DFT results

compound, symmetry, case, theory, remark, theoretical band gap [eV], measured
orthorhombic CrO4Sn, "Cmmm, No. 65", -, HSEsol, "doubtful: the step to a band edge, which was taken from another method's bands, may not hold here", 0.00, -
monoclinic CdMg2O6Zn3, "C2, No. 5", -, B3LYP, -, 3.10, -
monoclinic CdMnO2, "Cm, No. 8", -, TPSS, -, 0.00, -
akimotoite (MgSiO3), R-3, "(11-20) surface, 9.4 Å film", HSE06@PBE, -, 5.59, "bulk MgSiO3 (enstatite, Pbca): band gap = 8.8 eV (300 K, normal-incidence specular reflectance)"
mackinawite (FeS), -, "nanosheet, 3 layers", PBE+rVV10L, doubtful, 0.00, FeS (P-62c): band gap = 0.1 eV (p-type)
monoclinic GeN8Si2Zr3, "Pm, No. 6", -, HSE06@PBE, -, 2.80, -
monoclinic Ge4N8SiSn, "Pm, No. 6", -, PBEsol, -, 1.82, -
MgZnO2, P3m1, -, HSE06@PBE, -, 3.58, Mg0.5Zn0.5O (alloy): band gap = 4.5 eV (film)
hexagonal Se4Ti3 (0001), "P63/m, No. 176", 3.6 Å film, PBE, -, 0.00, "bulk Se4Ti3 (C2/m): band gap = 0 eV (metallic, no gap)"
AgCl, -, "thin film exposing the (110) face, about 10 Å thick, with Cu for the outermost Ag", PBEsol, -, 0.57, -
Mg2Cr2P2BrCl, Cmm2, -, r2SCAN, -, 0.00, -
InS, -, nanosheet, r2SCAN, -, 2.47, -
LiLa5Si4, Amm2, -, r2SCAN+D3(BJ), -, 0.00, -
rhombohedral BrKO3 (11-20), "R3m, No. 160", 11.8 Å film, PBE+D4, -, 3.71, -
B1 AlN (110), -, 8.6 Å film, HSE06, -, 2.20, "bulk AlN (phase not stated): band gap = 6.2 eV (extrapolated to 0 K, Varshni fit)"
monoclinic ordered Sn0.5Ge0.5F2, "P21, No. 4", -, rVV10, -, 3.69, -
monoclinic HfO2 (010), -, 5.2 Å film, HSE06@PBE, -, 3.44, "bulk HfO2 (monoclinic, P21/c): band gap = 6.0 eV (approximate)"
triclinic CGeO4, "P1, No. 1", -, HSE06@PBE, -, 6.14, -
trigonal Cl2Co, "P-3m1, No. 164", "nanosheet, 3 layers", TPSS, -, 0.98, "Cl2Co (R-3m): band gap = 3.9 eV (film, 1 layer, scanning tunnelling spectroscopy at low temperature)"
ZrSnSe2Te2, Pm, -, PBEsol, -, 0.00, -
Mg3AlSi8, R-3m, -, r2SCAN, -, 0.00, -
trigonal AlGaInP3 (11-20), "P3m1, No. 156", 4.0 Å film, HSE03, -, 2.49, -
β-tin-type InSb, "I-4m2, No. 119", -, PW91, -, 0.00, "InSb (zincblende, F-43m): band gap = 0.18 eV (298 K)"
tetragonal ordered AlAs0.5P0.5, "P-4m2, No. 115", -, rSCAN, -, 1.58, -
ZnAl2Se4, I-4, -, PBEsol, -, 2.20, "band gap = 3.68 eV (single crystal, 10 K, direct, from A exciton series limit, E||c, excitonic reflection spectra)"
monoclinic Al2GaInN4, "Pm, No. 6", -, GW (G0W0 from PBE), -, 2.64, -
trigonal CuS2Sc, "P3m1, No. 156", -, HSE06, -, 1.95, band gap = 1.8 eV (optical absorption)
hexagonal ordered Si0.5Ge0.5, "P63mc, No. 186", -, PBEsol, -, 0.27, "Si0.5Ge0.5 (alloy, amorphous): optical gap = 1.45 eV (film, hydrogenated a-Si,Ge:H, about 50 at.% Ge, glow discharge, Tauc plot)"
1T-HfS2, -, "nanosheet, 3 layers", vdW-DF-cx, -, 1.02, "bulk HfS2 (1T, CdI2-type, P-3m1): band gap = 1.99 eV (300 K, optical absorption)"
CdSe, -, "thin film exposing the (10-10) face, about 11 Å thick, with S for the outermost Se", BLYP, -, 1.25, -
monoclinic GeMg2N4Si, "Pc, No. 7", -, HSE06@PBE, -, 4.86, -
cubic FeNiV6, "Pm-3, No. 200", -, AM05, -, 0.00, -